{"compound": "PdNiTe4", "space_group": "P2/m", "system": "strained +4.5% in shear between [001] and [010]", "method": "HSE06+D3(BJ)", "lowest zone-center optical phonon frequency (negative if imaginary) [1/cm]": 76.57}
{"compound": "RbBe2BO3F2", "space_group": "R32", "method": "r2SCAN+D3(BJ)", "remark": "without LO-TO splitting", "maximum zone-center phonon frequency (no LO-TO splitting) [1/cm]": 1309}
{"compound": "SrAg2GaAl", "space_group": "Imm2", "method": "BEEF-vdW", "average volume per atom [A^3/atom]": 23.3}
{"compound": "Ti3VO6", "space_group": "R3", "method": "r2SCAN+rVV10", "formation enthalpy [eV/atom]": -3.14}
{"compound": "Cd2Al2Se3Te2", "space_group": "P-3m1", "method": "rVV10", "incompressibility [GPa]": 34}
{"compound": "Mg2Cd2HgTe5", "space_group": "Imm2", "system": "+0.8% (100) biaxial strain", "method": "ωB97X", "remark": "doubtful: the k-mesh, or the interpolation on it, may be too coarse", "calculated energy gap [eV]": 6.26}
{"compound": "VRuPt2", "space_group": "P4/mmm", "method": "DFT (PBEsol)", "incompressibility [GPa]": 297}
{"compound": "Nb3Pd2", "space_group": "I4/mmm", "method": "DFT (r2SCAN)", "N(E) within ~0.2 eV of EF [states/eV per atom]": 0.727}
{"compound": "Te2O3F2", "space_group": "P-1", "system": "+2% biaxial (001) strain at constant perpendicular cell length", "method": "r2SCAN+D3(BJ)", "remark": "without LO-TO splitting", "maximum zone-center phonon frequency (no LO-TO splitting) [1/cm]": 739}
{"compound": "NiRhF6", "space_group": "R-3", "system": "-2.4% (0001) biaxial strain", "method": "DFT (LDA)", "calculated energy gap [eV]": 0.00}
{"compound": "CuAl", "space_group": "P4/mmm", "method": "MACE-MPA-0 (machine-learned potential)", "remark": "doubtful: it relaxed to a cell whose proportions differ from the given one's by over 8%", "lowest zone-center optical phonon frequency (negative if imaginary) [1/cm]": 190.3}
{"compound": "V6Nb", "space_group": "R-3", "method": "MACE-MPA-0 (machine-learned potential)", "remark": "without LO-TO splitting", "maximum zone-center phonon frequency (no LO-TO splitting) [1/cm]": 216}
{"compound": "anatase TiO2", "space_group": "I4_1/amd", "method": "DFT (LDA)", "average volume per atom [A^3/atom]": 11.1, "experiment": "volume = 11.37 Å³/atom (298 K, diffraction)"}
{"compound": "Au5Ag", "space_group": "P2/m", "method": "hybrid DFT (HSE06)", "calculated energy gap [eV]": 0.00}
{"compound": "LuAu5", "space_group": "F-43m", "method": "SevenNet-0 (machine-learned potential)", "incompressibility [GPa]": 119}
{"compound": "Sr2K2NiO2S2", "space_group": "I4/mmm", "method": "hybrid DFT (HSE06)", "average volume per atom [A^3/atom]": 20.0}